Compound; Symmetry; System; experimental value; Functional; Remark; Result
Al3As2Sb; Imm2; (010) surface, 6.2 Å film; -; DFT-PBEsol; -; work function 4.90 eV
Sn3N4; No. 159; neutral Sn-site vacancy (V(Sn)) (site 1 of 2), 28-atom cell, N-rich; -; DFT-PBEsol; -; formation energy 9.05 eV
BiSi2TaO8; I-4m2; -; -; DFT-PBE; -; lowest optical phonon at the zone centre (negative if imaginary) 105.4 cm⁻¹
ordoñezite (ZnSb2O6); -; (001)-oriented surface, 9.3 Å film; -; DFT-PBEsol; -; surface energy 2.04 J/m²
ordered NbAs0.5P0.5; No. 44; Ge replacing As (Ge(As)), 11.1% Ge; -; AM05; -; density of states within about 0.4 eV of the Fermi level 0.310 states/eV per atom
Hf3SeS5; No. 157; nanosheet, 1 layer; bulk Hf3SeS5 (alloy, P-3m1): band gap 1.73 eV (300 K, optical absorption edge); DFT (LDA); -; theoretical band gap 0.92 eV
ordered Sn0.5Ge0.5O2(010) surface; No. 14; 9.3 Å film; -; DFT-PBEsol; -; ionization potential 8.10 eV
Cd3S2Se; P3m1; -; -; PBE+SOC; -; "theoretical widest gap near the Fermi level 0.535 eV; theoretical gap between filled and empty levels 0.535 eV"
ordered W0.5Mo0.5Te2; No. 8; -; -; rev-vdW-DF2; -; theoretical band gap 0.81 eV
rock-salt CsCl(001) surface; No. 225; 14.2 Å film; -; PW91; doubtful: it includes the strain energy of another functional's geometry; surface energy 0.09 J/m²
AuSn2(111) surface; No. 225; 7.7 Å film; -; DFT-PBEsol; -; work function 4.02 eV
ordered PbS0.6Se0.4; No. 71; -; -; PW91; -; theoretical band gap 0.47 eV
ThCr2Si2-type BaRh2As2(101) surface; -; 7.7 Å film; -; DFT-r2SCAN; -; work function 3.77 eV
TaTiGeSi3; No. 5; -; -; DFT-PBE; -; volume 14.9 Å³ per atom
ordered W0.5Mo0.5N(110) surface; No. 107; 4.0 Å film; -; DFT-PBE; -; surface energy 1.48 J/m²
ordered In0.5Ga0.5P0.5Sb0.5(11-20) surface; No. 160; 6.3 Å film; -; PBE+D3(BJ); -; electron affinity 4.73 eV
MgZn5Se3Te3; P3m1; -; -; DFT-PBEsol; -; "lattice constant a 4.158 Å; lattice constant c 20.72 Å"
RuNi; -; film with its surfaces parallel to the (100) planes, about 8 Å thick ({111} on the underlying cubic axes), with Rh for the outermost Ni; -; DFT-PBE; -; work function 5.33 eV
ordered W0.75Mo0.25SSe; No. 156; -; -; HSE06@PBE; -; "theoretical widest gap near the Fermi level 1.160 eV; theoretical gap between filled and empty levels 1.160 eV"
alpha-quartz GeO2; P3121; (0001) surface, 7.5 Å film; bulk GeO2 (hexagonal, quartz type, P3121): band gap 6.6 eV; DFT-HSE06; -; theoretical band gap 4.66 eV
FeTeS; Pmn21; (100) surface, 7.2 Å film; -; DFT-PBEsol; doubtful; surface energy 1.20 J/m²
ordered Cd0.5Zn0.5S(11-20) surface; No. 156; 3.9 Å film; -; PBE0@PBE; -; theoretical band gap 4.50 eV
C1b MnPtSb; -; -; ordered moment 4.02 μB (half-Heusler, for Mn, spin moment only, XMCD sum rules); BLYP; -; "density of states within about 0.2 eV of the Fermi level 0.284 states/eV per atom; mean Fermi velocity 7.316 10⁵ m/s; spin polarisation near the Fermi level 72.04 %; largest spin moment on one atom 3.882 μB"
monoclinic CoSb2(001) surface; -; 8.6 Å film; -; DFT-r2SCAN; -; density of states within about 0.2 eV of the Fermi level 0.538 states/eV per atom
LiCrPBr; No. 156; -; -; DFT-PBEsol; -; bulk modulus 54 GPa
2H epsilon-GaSe; -; nanosheet, 1 layer; GaSe (single tetralayer (Se-Ga-Ga-Se), P-6m2): optical gap 3.3 eV (monolayer, cathodoluminescence); GLLB-SC; -; theoretical band gap 3.28 eV
rock-salt BaO(110) surface; No. 225; 5.9 Å film; -; DFT-PBE; doubtful: it includes the strain energy of another functional's geometry; surface energy 0.94 J/m²
TiSnS4; No. 10; nanosheet, 1 layer; -; DFT (LDA); -; cleavage energy 0.29 J/m²
TaVMo8Ge3Si3; No. 5; -; -; r2SCAN+rVV10; doubtful: it includes the strain energy of another functional's geometry; energy of mixing from V2Mo8Ge3Si3 and Ta2Mo8Ge3Si3 in the C2 structure -4.310 meV/atom
ordered Hf0.25Zr0.5Ti0.25O2; No. 82; -; -; DFT-PBEsol; -; volume 10.8 Å³ per atom
C11b Hf2Cu; -; neutral O in an interstitial position (O(i)), 27-atom cell, Hf-rich; -; MACE-MPA-0 (machine-learned potential); -; formation energy -4.37 eV
LiNbO2; P63/mmc; N substituting for O, 1 in 16; -; DFT-r2SCAN; -; "lattice constant a 2.917 Å; lattice constant c 10.38 Å; mean distance from the doped site to its 6 nearest neighbours 2.097 Å; change in volume per atom 0.744 %"